Calculated properties

With HSE06 hybrid DFT, we obtain for Y3Rh2Au [P4/mmm] a volume of 21.0 Å³/atom.
With r2SCAN meta-GGA, we obtain for monoclinic Ti2ZrMoSe8 [#12] (remark: doubtful: it includes the strain energy of another functional's geometry) a formation energy of -1.14 eV/atom.
With r2SCAN meta-GGA, we obtain for tetragonal Cd5Cu [#123] a volume of 19.8 Å³/atom.
With BEEF-vdW, we obtain for rhombohedral Na3VTe4 [#160] (remark: without LO-TO splitting) a highest zone-center phonon of 268 cm-1.
Calculations on trigonal InSeBr (indium selenide bromide) [#156] with vdW-DF3-opt2 yield a volume of 28.2 Å³/atom.
With PET-OMat-S (machine-learned potential), we obtain for tetragonal Li2EuGeS4 [#121] (+0.75% (100) biaxial strain) a volume of 21.0 Å³/atom.
With r²SCAN+D3(BJ), we obtain for rhombohedral AgSb2Se4 [#166] a formation energy of -0.24 eV/atom.
Experimentally, InP0.4As0.6 (alloy, F-43m) has a band gap of 0.79 eV (film, 77 K, photoluminescence). Calculations on tetragonal ordered InP0.4As0.6 [#119] (+1.6% (110) biaxial strain) with HSE06 hybrid DFT yield a calculated smallest direct gap of 0.584 eV, an energy relative to the unstrained cell of 3.688 meV/atom and a mean in-plane stress, positive in tension of 1.382 GPa.